tetragonal cesium lithium sulfide (CsLi5S3) (space group P4/mmm, tetragonal) by r2SCAN meta-GGA => calculated minimum direct band gap 4.00 eV
vacancy-ordered double perovskite rubidium hexaiodoplatinate(IV) by HSE06 hybrid DFT => calculated minimum direct band gap 1.00 eV [expt.: optical gap = 1.33 eV (powder)]
K3La3Te2S4 (space group P-3m1) by HSE06 hybrid DFT => calculated minimum direct band gap 2.36 eV
rhombohedral potassium ruthenium oxide (KRuO3) (space group R-3c, rhombohedral) by r2SCAN meta-GGA => calculated minimum direct band gap 0.91 eV